DFT-PBEsol predicts that Hf3ZrN4 in P-6m2 has a cell volume per atom of 11.5 Å^3/atom. Stillinger-Weber (force field) gives hexagonal cadmium selenide (at 1.5 gigapascals) a cell volume per atom of 26.9 Å^3/atom. As measured, CdSe (P63mc) at ambient pressure has a volume of 28.05 Å³/atom (diffraction). DFT-r2SCAN gives HgF2 in Fm-3m (-2.4% uniaxial strain along [111]) a cell volume per atom of 14.3 Å^3/atom. Experiment gives unstrained HgF2 (Fm-3m) a volume of 14.17 Å³/atom (diffraction). PET-OMAD-S (machine-learned potential) predicts that Cu3Al2InO6 in C2/m has a cell volume per atom of 11.1 Å^3/atom. DFT (LDA) gives CdO in Fm-3m a cell volume per atom of 12.4 Å^3/atom. In the lab, it shows a volume of 12.95 Å³/atom (diffraction). PET-OMat-S (machine-learned potential) gives Ag2CuAl in P3m1 a cell volume per atom of 15.8 Å^3/atom. DFT (LDA) gives LaHg2 in P6/mmm a cell volume per atom of 24.5 Å^3/atom. When it is measured, the volume is 25.83 Å³/atom (diffraction). PET-OMat-S (machine-learned potential) gives RuIrCuPt in P4mm a cell volume per atom of 14.0 Å^3/atom. DFT-PBE gives Mo in Im-3m a cell volume per atom of 15.9 Å^3/atom. As measured, it has a volume of 15.58 Å³/atom (diffraction). DFT-PBEsol gives LiIn in Pm-3m a cell volume per atom of 18.7 Å^3/atom. As measured, LiIn (Fd-3m) has a volume of 19.53 Å³/atom (diffraction). CHGNet 0.3.0 (machine-learned potential) gives NiAs-type PtSn (remark: doubtful: it relaxed to a cell whose proportions differ from the given one's by over 8%) a cell volume per atom of 20.7 Å^3/atom. In experiments on PtSn (P63/mmc), the volume is 19.81 Å³/atom (diffraction). PET-OMAD-S (machine-learned potential) predicts that K in Im-3m (at 6 GPa) has a cell volume per atom of 38.7 Å^3/atom. Experimentally, K (Im-3m) at ambient pressure has a volume of 75.62 Å³/atom (diffraction).